Computed values

| crystal | space group | case | experimental value | theory | remark | result |
|---|---|---|---|---|---|---|
| WMo3Se2Te6 | P3m1 | Fe substituting for W, 1 in 4 | - | rVV10 | - | a-axis lattice constant 3.541 Å; unit-cell parameter c 27.87 Å; mean distance between the dopant and its 6 nearest neighbours 2.633 Å; per-atom volume change ΔV/V_0 0.034 % |
| ordered Sn₀.₅Ge₀.₅Sb₂Te₄ | C2/m, no. 12 | isolated sheet, 2 layers | - | HSE06@PBE | - | E_vac − E_CBM 4.1 eV |
| HfZrN₂O | Cm, no. 8 | - | - | r2SCAN | - | computed electronic band gap 2.2 eV |
| ordered Cd₀.₅Zn₀.₅S₀.₅Se₀.₅ (112̄0) | P3m1, no. 156 | 8.0 Å film | Cd0.5Zn0.5S0.5Se0.5 (wurtzite, P63mc): band gap 2.45 eV (film, 300 K, optical transmission) | HSE06@PBE | - | computed electronic band gap 2.8 eV |
| In (101̄0) | P6₃/mmc, no. 194 | 5.7 Å film | In (I4/mmm): mean surface energy 0.6 J/m² | PET-OMat-S (machine-learned potential) | - | E_surf 0.3 J/m² |
| ordered W₀.₅Mo₀.₅Se₂ | P6̄m2, no. 187 | neutral Mo_Se (next to 3 W), 24-atom cell | - | rVV10 | - | total spin magnetic moment of the cell 2 Bohr magnetons; largest local magnetic moment (spin contribution) 1.333 Bohr magnetons |
| spinel ZnGa₂O₄ | Fd3̄m, no. 227 | - | - | PW91 | - | average volume per atom 11 Å³ per atom |
| 15R-ZnS | R3m | Ga substituting for Zn (site 3 of 5), 5% Ga | - | PBE | doubtful: the moment doesn't fit the electron count, so bands are partly filled on this k-mesh | total spin magnetic moment of the cell 0.630 Bohr magnetons; largest local magnetic moment (spin contribution) 0.198 Bohr magnetons |
| Ge2Sb2Te5 | Cm | neutral Sb vacancy (site 1 of 2), 36-atom cell | - | PBE | - | average outward relaxation of the first-neighbor shell around the defect 0.030 Å; maximum host-atom displacement 0.472 Å |
| ordered Ta₀.₅Nb₀.₅C | P6̄m2, no. 187 | neutral Bᵢ, 48-atom cell | - | PBE | - | N(E) within ~0.4 eV of E_F 0.352 states/eV per atom |
| SnCdSeTe | R3m | - | - | PBE | - | N(E) within ~0.4 eV of E_F 0.173 states/eV per atom |
| NaLiNb2O6 | R3 | - | - | HSE06 | doubtful: it includes the strain energy of another functional's geometry | mixing energy relative to LiNbO₃ and NaNbO₃ in the R3̄ structure 9.432 meV/atom |
| SrSnP | - | slab cut parallel to the (100) plane, about 9 Å thick (on the ordered crystal's own axes), with Ga for the outermost Sn | - | PBEsol | - | average nearest-neighbor distance 2.562 Å; geometric thickness (center to center of the outermost atoms) 6.296 Å; shortest interatomic distance between a substituted site and the remainder of the film 2.231 Å |
| MgMnS₂ (010) | Cm, no. 8 | 7.3 Å film | - | PBE | not the ground state | E_vac − E_CBM 4.5 eV |
| Pt₃Se₄Te₂ | P3m1, no. 156 | isolated sheet, 2 layers | - | r2SCAN | doubtful | WF 5.0 eV |
| ordered Mg₀.₇₅Zn₀.₂₅S | Cmmm, no. 65 | neutral V_Zn, 32-atom cell | - | mBJ | doubtful | total spin magnetic moment of the cell 1.998 Bohr magnetons |
| ScCu₂InO₄ | P3̄m1, no. 164 | neutral V_In, 32-atom cell, from the pure elements | - | PBEsol | - | defect formation energy 6.0 eV |
| tetragonal LaNbO₄ | - | - | LaNbO4 (C2/c): volume 13.95 Å³/atom (diffraction) | PBE | - | average volume per atom 14 Å³ per atom |
| brucite (MgH₂O₂) | - | isolated sheet, 2 layers | - | PBE+D3(BJ) | - | energy of cleavage 0.6 J/m² |
| AgCuSn | - | (001) film, about 13 Å thick, with Au for the outermost Sn | - | r²SCAN+D3(BJ) | - | N(E) within ~0.2 eV of E_F 0.378 states/eV per atom |
| NiCu₂Al (110) | F4̄3m, no. 216 | 4.0 Å film | - | PBEsol | - | WF 4.7 eV |
| ordered Sn₀.₅Si₀.₅O₂ (100) | P4̄2₁m, no. 113 | 6.8 Å film | - | PBEsol | - | E_vac − E_CBM 5.4 eV |
| ordered NiGa₀.₅Al₀.₅ (110) | Fm3̄m, no. 225 | 6.1 Å film | - | WC | - | N(E) within ~0.2 eV of E_F 0.527 states/eV per atom |
| SnP | - | (100) film, about 12 Å thick, with Ge for the outermost Sn | - | PBEsol | doubtful | N(E) within ~0.2 eV of E_F 0.296 states/eV per atom |